In the lab, ZrC (Fm-3m) shows a volume of 12.98 Å³/atom (298 K, diffraction).
Q: What does r2SCAN give for cubic zirconium(IV) carbide?
A: The volume is 13.0 Å3/atom.

Q: What does SevenNet-0 (machine-learned potential) give for CdPbSSe (R3m, rhombohedral)?
A: The stiffness matrix element C44 is 21.40 GPa, the Poisson's ratio (Hill) is 0.366, the polycrystalline longitudinal sound velocity is 3.353 km s⁻¹, the transverse wave speed cT in a polycrystalline solid is 1.539 km s⁻¹ and the Debye temperature (elastic) is 176.1 K.

Q: What does r2SCAN give for a sheet of GaSe (+1% uniaxial strain along a shortest lattice vector)?
A: The mh* (harmonic average over directions) is 2.699 m₀, the strain energy is 0.647 meV atom⁻¹ and the uniaxial stress as force per unit width (positive for tension) is 0.748 N/m.

Task: estimate the PBE result for Fe₈Ni₈Ga₆Si₇ (Fm3̄m, cubic).
Answer: length of lattice vector a 11.22 Å

Q: What does r2SCAN give for Ru2Rh (Cmcm) (-1% biaxial strain in the (100) plane)?
A: The d_max from Rh to its first coordination shell is 2.718 Å and the strain perpendicular to the (100) plane is 0.697 %.

In experiments on unstrained CuCr2Se4 (spinel, Fd-3m), the saturation moment per atom is 0.706 μB (4 K).
Task: estimate the PBE result for spinel CuCr₂Se₄ (+0.8% strain applied along the [001] axis).
Answer: magnetic moment per atom 0.74 μ_B/atom

In the lab, BiI (C2/m) shows a volume of 39.31 Å³/atom (diffraction).
Q: What does r²SCAN+rVV10 give for bismuth(I) iodide (P6₃/mmc, hexagonal)?
A: The volume is 46.2 Å3/atom.

Q: What does PBEsol give for Co₃NiSi₄ (R3, rhombohedral) (-3% (0001) biaxial strain, out-of-plane dimension fixed)?
A: The average DOS within approximately ±0.2 eV of the Fermi level is 0.379 states/eV per atom and the avg. in-plane stress (+ = tension) is -19.57 GPa.